{"compound": "TiNbNi", "space_group": "Ima2", "system": "(010) surface, 6.1 Å film", "method": "HSE06", "remark": "doubtful: it includes the strain energy of another functional's geometry", "surface energy per unit area [J m⁻²]": 2.37}
{"compound": "Ni3Sn-type Ti3In", "system": "indium-site calcium, 1/6 substitution", "method": "r2SCAN", "unit-cell parameter a [Å]": 5.955, "c-axis lattice parameter [Å]": 4.793, "mean dopant-site bond length (CN = 12) [Å]": 3.031, "change in average atomic volume [%]": 2.216}
{"compound": "KLuO2 (11-20)", "space_group": "No. 194", "system": "6.7 Å thick film", "method": "HSE06", "calculated minimum direct band gap [eV]": 3.101}
{"compound": "ScTiCu4In2", "space_group": "No. 123", "method": "PBEsol", "electronic density of states near the Fermi level (within about 0.4 eV) [states/eV per atom]": 0.352}
{"compound": "barium yttrium oxide", "space_group": "No. 63", "system": "oxygen-site chlorine (next to 2 Y), 1/16 substitution", "method": "r2SCAN+D3(BJ)-ATM", "substitutional energy [eV]": 3.27}
{"compound": "Mo2PtC (10-10)", "space_group": "No. 164", "system": "5.0 Å thick film", "method": "HSE06", "remark": "doubtful: it includes the strain energy of another functional's geometry", "surface energy per unit area [J m⁻²]": 2.32}
{"compound": "A15 Nb3In", "method": "r2SCAN", "cell volume per atom [A^3/atom]": 18.7, "experiment": "volume = 18.64 Å³/atom (diffraction)"}
{"compound": "La3Zn2Al", "space_group": "P4/mmm", "system": "(110) surface, 5.2 Å film", "method": "PBEsol", "remark": "doubtful", "electronic density of states near the Fermi level (within about 0.2 eV) [states/eV per atom]": 1.304}
{"compound": "TiMoSi", "space_group": "No. 157", "system": "titanium-site niobium, 1/9 substitution", "method": "HSE06", "substitutional energy [eV]": 0.03}
{"compound": "MnCo2Ga3 (110)", "space_group": "No. 123", "system": "7.8 Å thick film", "method": "r2SCAN", "remark": "doubtful", "electronic density of states near the Fermi level (within about 0.2 eV) [states/eV per atom]": 0.503, "spin polarisation near the Fermi level [%]": -11.78, "maximum local spin moment [μ_B]": 3.990}
{"compound": "TiPd14Sn", "space_group": "No. 123", "system": "neutral titanium antisite on the palladium site (site 3 of 5), relative to the pure elements, supercell of 32 atoms", "method": "rev-vdW-DF2", "remark": "doubtful: it includes the strain energy of another functional's geometry", "formation energy [eV]": -2.48}
{"compound": "ordered Sn0.5Ge0.5 (10-10)", "space_group": "No. 186", "system": "H-terminated 3.7 Å slab", "method": "r2SCAN", "nucleus-to-nucleus film thickness excluding hydrogen atoms [Å]": 1.192, "closest contact distance among atoms other than hydrogen [Å]": 2.618}
{"compound": "Zr3Pd2NiAl3", "space_group": "No. 189", "method": "LDA", "remark": "doubtful: it includes the strain energy of another functional's geometry", "heat of formation [eV atom⁻¹]": -0.75}
{"compound": "Ba3Ga2Ge2 (010)", "space_group": "No. 71", "system": "12.4 Å thick film", "method": "HSE06", "electronic density of states near the Fermi level (within about 0.2 eV) [states/eV per atom]": 0.431}
{"compound": "AgCu9", "space_group": "No. 12", "method": "r2SCAN", "shortest interatomic distance [Å]": 2.493}
{"compound": "Cr8N", "space_group": "No. 136", "system": "neutral nitrogen antisite on the chromium site (8-fold site), calculated in a cell of 36 atoms", "method": "r2SCAN", "remark": "doubtful", "mean outward displacement of first-shell atoms from the defect site [Å]": -0.155, "maximum atomic displacement in the host lattice [Å]": 0.894}
{"compound": "CoNi2Sn4 (110)", "space_group": "No. 12", "system": "3.8 Å thick film", "method": "r2SCAN", "remark": "doubtful", "net magnetic moment μ [μ_B/atom]": 0.30}
{"compound": "Co5Pd2", "space_group": "No. 12", "method": "r2SCAN", "unit-cell parameter a [Å]": 8.520, "b-axis length [Å]": 2.605, "c-axis lattice parameter [Å]": 7.678, "crystallographic density Dx [g/cm³]": 9.920, "average nearest-neighbor distance ⟨dNN⟩ [Å]": 2.477, "angle β between the conventional lattice vectors a and c [deg]": 94.40}
{"compound": "Zr8N3O2", "space_group": "C2/m", "system": "(110) surface, 5.5 Å film", "method": "WC", "electronic density of states near the Fermi level (within about 0.2 eV) [states/eV per atom]": 0.874}
{"compound": "PdPt2Sb2", "space_group": "R-3m", "method": "HISS", "electronic density of states near the Fermi level (within about 0.4 eV) [states/eV per atom]": 0.292}
{"compound": "tetragonal magnesium orthotitanate", "system": "titanium-site gallium, 1/4 substitution", "method": "vdW-DF-C09", "net μ_spin per cell [μ_B]": 1, "maximum local spin moment [μ_B]": 0.268}
{"compound": "WPd3Cu2", "space_group": "P4/mmm", "system": "(110) surface, 7.8 Å film", "method": "r2SCAN", "average nearest-neighbor distance ⟨dNN⟩ [Å]": 2.591, "distance between the top and bottom atomic planes of the slab [Å]": 6.045, "shortest interatomic distance [Å]": 2.552}
{"compound": "Hf2TiSe6", "system": "neutral Ti vacancy in a sheet, 36-atom cell", "method": "rMS-RPBEl", "work function φ [eV]": 6.00}
{"compound": "CaV2O5", "space_group": "No. 11", "method": "GW (G₀W₀@r2SCAN)", "calculated E_LUMO − E_HOMO [eV]": 2.666}
{"compound": "CoSb2O3Br2", "space_group": "No. 2", "system": "atomically thin sheet, 2-layer stack", "method": "r2SCAN", "remark": "not the ground state; doubtful", "me* [m0]": 2.85}
{"compound": "Ru2AlGa3", "space_group": "C2", "method": "PET-OMat-S+D3(BJ) (machine-learned potential)", "arithmetic mean of the Voigt and Reuss shear moduli [GPa]": 87.05, "VRH-averaged elastic modulus E [GPa]": 223.5, "maximum zone-centre phonon frequency ω_max of the modelled cell [1/cm]": 372.1, "enthalpy of mixing ΔH_mix from the Fddd end members RuAl2 and RuGa2 [meV/atom]": -2.938, "Voigt-Reuss-Hill Poisson ratio ν_VRH": 0.284, "longitudinal sound speed in the polycrystalline material [km s⁻¹]": 5.742}
{"compound": "Ba3MgFe2O9", "space_group": "P-3m1", "system": "neutral Fe vacancy, 30-atom cell", "method": "r2SCAN", "remark": "doubtful", "calculated largest gap near EF [eV]": 0.397, "calculated E_LUMO − E_HOMO [eV]": 0.397}
{"compound": "Fe6Co4PtNi", "space_group": "No. 38", "method": "r2SCAN", "electronic density of states near the Fermi level (within about 0.4 eV) [states/eV per atom]": 0.631, "spin polarisation near the Fermi level [%]": -60.22, "maximum local spin moment [μ_B]": 2.997}
{"compound": "NbVCrCo", "space_group": "No. 139", "method": "r2SCAN", "remark": "doubtful", "electronic density of states near the Fermi level (within about 0.4 eV) [states/eV per atom]": 0.680, "spin polarisation near the Fermi level [%]": 64.26, "arithmetic mean of the Voigt and Reuss shear moduli [GPa]": 59.50, "VRH-averaged elastic modulus E [GPa]": 160.1, "maximum local spin moment [μ_B]": 1.466, "Voigt-Reuss-Hill Poisson ratio ν_VRH": 0.346}
{"compound": "Si13C", "space_group": "No. 44", "method": "HSE06", "calculated largest gap near EF [eV]": 0.469, "calculated E_LUMO − E_HOMO [eV]": 0.469}
{"compound": "Sc5Ru4Pt", "space_group": "P4/mmm", "system": "(101) surface, 6.2 Å film", "method": "PET-OMat-S (machine-learned potential)", "surface energy per unit area [J m⁻²]": 1.99}
{"compound": "Mo4Se5Te3", "space_group": "Cm", "system": "S substituting for Se (site 1 of 5), 5% S", "method": "mBEEF", "calculated largest gap near EF [eV]": 0.914, "calculated E_LUMO − E_HOMO [eV]": 0.914}